Compound, Symmetry, Case, Theory, V/N [Å^3/atom], observed
MoMnN, No. 119, -, PBE, 11.1, -
Pb2TiSnO6, No. 25, -, PBEsol, 13.2, -
CdGeI4, No. 6, under uniaxial strain of -2.25% in the [010] direction, PET-MAD-S 1.6+D3(BJ) (machine-learned potential), 35.2, -
lithium niobate, No. 14, under uniaxial strain of +2% in the [010] direction, PBEsol, 12.0, unstrained LiNbO3 (R3c): volume = 10.55 Å³/atom (diffraction)
CuFeGe2O6, No. 21, -, PBE+U, 16.5, -
rutile-type vanadium(II) fluoride, -, -, PW91, 12.7, volume = 12.44 Å³/atom (diffraction)
PdAuSn2, P-3m1, +2% uniaxial strain along [0001], PBE, 22.1, -
ZrTiSi2, Cmmm, -, PBE, 16.4, -
TiMoCo, No. 46, -1.2% isotropic strain within the (100) plane, PET-OMat-S (machine-learned potential), 14.0, -
colquiriite-type LiCaCrF6, -, ferromagnetic order, PBEsol, 12.1, -
YVCoAg, Amm2, -, SevenNet-0 (machine-learned potential), 18.9, -
PdNiGeSi, Pm, -1% uniaxial strain along [100], PET-OMat-S (machine-learned potential), 14.4, -
LiMgSn, No. 194, -, PET-OMAD-S (machine-learned potential), 21.6, -
In2AlAs2Sb, No. 44, -, AM05, 29.0, -
K2TaVO6, No. 38, -, PBEsol, 12.3, -
BAl3P2As2, No. 156, -, PET-OMAD-S (machine-learned potential), 19.4, -